We ran PBEsol on Sn6Ge7Pb3 (#6) (pressurized to 1 GPa) and found that its calculated band gap is 0.00 eV. When ordered Cd0.75Hg0.25S (#38) (-1.5% (010) biaxial strain) is calculated with DD-PBE0, the calculated lowest direct band-gap energy E_dir is 1.644 eV and the median optical excitation energy is 6.330 eV. We ran PBEsol on ordered In0.5Ga0.5As (#115) (cell parameters taken from InGaSb2) and found that its G_VRH is 23.76 GPa, its Hill Young's modulus EH is 48.94 GPa, its elastic modulus C11 is 50.34 GPa, its elastic modulus C12 is -2.98 GPa, its elastic modulus C13 is 4.14 GPa and its elastic modulus C33 is 44.92 GPa. We ran HSE06 on Na2MgSnS4 (#121) and found that its calculated band gap is 3.34 eV. We ran HSE06 on Fe5Ni4Si3 (#44) (Imm2 ordering, 50% unlike pairs) (remark: doubtful: it includes the strain energy of another functional's geometry) and found that its formation energy is -0.21 eV atom⁻¹. We ran r²SCAN+rVV10 on SiSb4S7 (#164) and found that its elastic modulus C33 is 43.60 GPa, its elastic modulus C44 is 19.54 GPa and its Poisson's ratio (Voigt–Reuss–Hill average) is 0.238. We ran HSE06 on BaPbRuGe2 (#107) (remark: without LO-TO splitting) and found that its highest optical phonon frequency at Γ is 225 cm^-1. We ran r2SCAN on Ir3Ni2GeSi4 (#38) and found that its N(E) within ~0.2 eV of EF is 0.430 states/eV per atom. We ran evGW0@r²SCAN on Ba2BiCl (#166) and found that its calculated band gap is 1.75 eV. We ran r2SCAN on Ti6Al2O (Fm-3m) (on the lattice of Ti6In2O) and found that its G_VRH is 56.98 GPa, its Hill Young's modulus EH is 145.2 GPa, its elastic modulus C11 is 143.2 GPa, its elastic modulus C12 is 89.08 GPa, its elastic modulus C44 is 93.31 GPa and its Poisson's ratio (Voigt–Reuss–Hill average) is 0.274. When Sc5Pt4Sn (#123) (uniaxially strained by +0.8% along [100]) is calculated with PBEsol (remark: doubtful: the k-mesh, or the interpolation on it, may be too coarse), the average volume per atom is 18.3 A^3/atom. When Fe5Ga2Si (#139) (-1.5% (001) biaxial strain) is calculated with PBEsol, the magnetic moment per atom is 0.30 Bohr magnetons per atom. We ran r²SCAN+SOC on In3GeN (Pm-3m) (at 12 GPa) and found that its N(E) within ~0.2 eV of EF is 0.174 states/eV per atom. We ran HSE12s on Rh4CuAl3 (#47) (pressurized to 1.5 GPa) and found that its N(E) within ~0.2 eV of EF is 0.243 states/eV per atom. We ran r2SCAN on Lu5Sb3S (#193) and found that its calculated band gap is 0.00 eV. When C12H12S4 (P21/c) (at 1 GPa) is calculated with PET-MAD-S 1.6+D3(BJ) (machine-learned potential), the average volume per atom is 9.5 A^3/atom. As measured, C12H12S4 (P21/c) at ambient pressure has a volume of 10.66 Å³/atom (296 K, diffraction). When Pb2SnS3 (#71) is calculated with SevenNet-l3i5 (machine-learned potential), the formation energy is -0.50 eV atom⁻¹. When aluminum telluride (#109) is calculated with HSE06, the calculated lowest direct band-gap energy E_dir is 2.615 eV and the median optical excitation energy is 5.280 eV. Measurements on Al2Te3 (hexagonal, P63mc) find a band gap of 2.3 eV. When HfZrAg (#123) is calculated with r2SCAN, the incompressibility is 115 GPa. When Pb3CdSe4 (#139) is calculated with MACE-MPA-0 (machine-learned potential) (remark: without LO-TO splitting), the highest optical phonon frequency at Γ is 144 cm^-1. We ran MACE-MPA-0 (machine-learned potential) on Sr4CuO5 (#87) and found that its average volume per atom is 16.0 A^3/atom. We ran HSE06 on SnPtO4 (Cmmm) (+1.5% biaxial strain in the (100) plane) and found that its average volume per atom is 11.7 A^3/atom. We ran LDA on TlAgMnSnI6 (R3) and found that its average volume per atom is 34.0 A^3/atom. We ran TPSSh on MnGe2O5 (#2) (remark: not the ground state) and found that its calculated band gap is 1.84 eV.